Computed values

According to r2SCAN+D4, La2ZrS5 (Pnma) has a volume of 21.9 Å³/atom. As measured, it has a volume of 21.71 Å³/atom (100 K, diffraction).
According to vdW-DF-cx, cubic thallous iodide has a formation energy of -0.61 eV/atom. In the lab, TlI (Cmcm) shows a formation enthalpy of -123.8 kJ/mol, or -0.6416 eV/atom (298 K).
According to vdW-DF3-opt2, Bi3 Cs1 Se5 (Pnma) has a theoretical band gap of 0.96 eV.
According to RPBE, scandium(III) chloride (ScCl3) (R-3) has a volume of 34.4 Å³/atom. Experimentally, it has a volume of 26.11 Å³/atom (293 K, diffraction).
At the r2SCANh level, orthorhombic lanthanum orthoferrite (structure optimized with r2SCAN+U) shows a theoretical band gap of 3.12 eV.
According to DFT (LDA), magnesite (magnesium carbonate) has a formation energy of -2.36 eV/atom. In experiments on it, the formation enthalpy is -1096 kJ/mol (trigonal).
According to BLYP, calcite (calcium carbonate) (remark: of the electrons alone, at long wavelengths) has a refractive index of 1.64 and a birefringence of 0.183. Measurements on CaCO3 (R-3c) find a refractive index of 1.6 (powder, chalk) and a size of the birefringence of 0.172 (calcite, optically negative).
According to AM05, grossite (CA2) has a volume of 12.5 Å³/atom. In the lab, CaAl4O7 (C2/c) shows a volume of 12.40 Å³/atom (diffraction).
According to MACE-MPA-0 (a learned potential that was trained on PBE), at its own relaxed structure and not DFT's, D022 VNi3 (I4/mmm) has a formation energy of -0.25 eV/atom.
According to r2SCAN+U, ferrosilite (iron(II) metasilicate) (Pbca) has an isotropic shear modulus of 54.1 GPa, an isotropic Young's modulus of 136 GPa, an isotropic Poisson's ratio of 0.256, an elastic constant C11 of 154 GPa, an elastic constant C12 of 62.8 GPa and an elastic constant C13 of 39.3 GPa. In experiments on it, the shear modulus is 52 GPa (ferrosilite, 298 K, Voigt-Reuss-Hill average) and the Poisson's ratio is 0.28 (295 K, Voigt-Reuss-Hill average of measured elastic constants).
At the OFR2 level, alpha-trimagnesium diantimonide shows a volume of 25.5 Å³/atom. Measurements on it find a volume of 26.18 Å³/atom (diffraction).
According to OFR2, Na2ZnSn2S6 (Fdd2) has a formation energy of -0.76 eV/atom.
At the G0W0 and the Bethe-Salpeter equation, for the lowest exciton, which may be dark or indirect level, Cs2 Hg1 Se2 (Pbam) (geometry optimized at the r²SCAN+rVV10 level) shows a theoretical optical gap of 3.01 eV. When it is measured, the band gap is 2.9 eV (powder, diffuse reflectance).
According to r2SCAN+D4, Ca2Mg5Si8O22(OH)2 (C2/m) has a static dielectric constant of 6.5. Experimentally, it has a static permittivity of 7.6 (tremolite).
At the r2SCAN, corrected for spin-orbit coupling level, alpha-sodium iridate shows a formation energy of -1.40 eV/atom.
According to DFT-r2SCAN, θ-copper dialuminide has an elastic constant C33 of 206 GPa, an elastic constant C44 of 28.8 GPa and an elastic constant C66 of 47.4 GPa.
At the MS2 level, orthorhombic CaCl2 (Pnnm) shows a formation energy of -2.57 eV/atom. As measured, it has a formation enthalpy of -796 kJ/mol (CaCl2 type).
At the G₀W₀@HSE06 level, In1 K1 Se2 (C2/c) (geometry optimized at the r²SCAN+rVV10 level) shows a theoretical band gap of 3.31 eV. Measurements on In1 K1 Se2 (C2/c) find an optical gap of 2.71 eV (at an unstated temperature, from a Tauc plot of absorption, on a film).
At the DFT-PBE level, B1 Li1 O3 Sr1 (P2_1/c) shows a lattice constant a of 6.666 Å, a lattice constant b of 6.680 Å, a lattice constant c of 7.880 Å and a cell angle β of 123.90 degrees. When it is measured, a = 6.476, b = 6.684 Å (diffraction, on the paper's own axes).
According to LAK, NaCl-type hafnium monocarbide has an isotropic shear modulus of 198 GPa, an isotropic Young's modulus of 470 GPa, an isotropic Poisson's ratio of 0.185, an elastic constant C11 of 532 GPa, an elastic constant C12 of 107 GPa and an elastic constant C13 of 107 GPa. Experimentally, it has a shear modulus of 179 GPa (ceramic, 298 K, self-bonded sintered compact), a Young's modulus of 424 GPa (rock salt), a Poisson's ratio of 0.166 (ceramic), a C11 of 500 GPa (B1 NaCl, 298 K) and a C12 of 114 GPa (B1 NaCl, 298 K).
At the rev-vdW-DF2 level, tantalum(III) chloride (TaCl3) (C2/m) shows a theoretical band gap of 0.22 eV.
According to vdW-DF3-opt2, monoclinic hafnium dioxide has a lattice constant a of 5.109 Å, a lattice constant b of 5.199 Å, a lattice constant c of 5.280 Å and a cell angle β of 99.41 degrees. Experimentally, HfO2 (P21/c) has a = 5.116, b = 5.172, c = 5.295 Å (on the paper's own axes).
At the B3LYP level, calcium metatantalate (CaTa2O6) (Pnma) shows a volume of 12.8 Å³/atom. Experiment gives it a volume of 12.41 Å³/atom (diffraction).
According to r2SCAN+D4, zinc monoarsenide (ZnAs) (Pbca) has a theoretical band gap of 0.63 eV. Experiment gives it a band gap of 0.9 eV (diffuse reflectance).